At the r2SCAN level, MgCd2Se3 [Imm2] shows a density of 4.81 g/cm³, an energy above competing phases of 3 meV/atom and a cohesive energy of 2.90 eV/atom.
According to r2SCAN, CuLaSi [P63/mmc, hexagonal] has a resistivity at 300 K of a square wire 8 nm wide in r2SCAN, with any correction for spin-orbit coupling of 68.3 μΩ cm, a Drude lifetime of the electrons at 300 K in r2SCAN, with any correction for spin-orbit coupling of 17.7 fs, a phonon-limited resistivity at 77 K by Ziman's formula in r2SCAN, with any correction for spin-orbit coupling of 7.76 μΩ cm, a plasma energy in r2SCAN, with any correction for spin-orbit coupling of 2.37 eV, a rise of the phonon-limited resistivity with temperature at 300 K of 0.364 % per K and a ratio of the highest to the lowest resistivity by direction in r2SCAN, with any correction for spin-orbit coupling of 3.69.
According to r2SCAN, LuNi5 [P6/mmm, hexagonal] has a density of 10.04 g/cm³, an energy above competing phases of -15 meV/atom, a cohesive energy of 4.90 eV/atom and a states at Fermi level of 0.72 per eV per atom.
As measured, Cu3S3Sb (P21/c) has a formation enthalpy of -189.3 kJ/mol (powder, 298 K, EMF with solid electrolyte). At the r2SCAN+rVV10 level, Cu3S3Sb [P212121, orthorhombic] shows a formation energy of -0.27 eV/atom.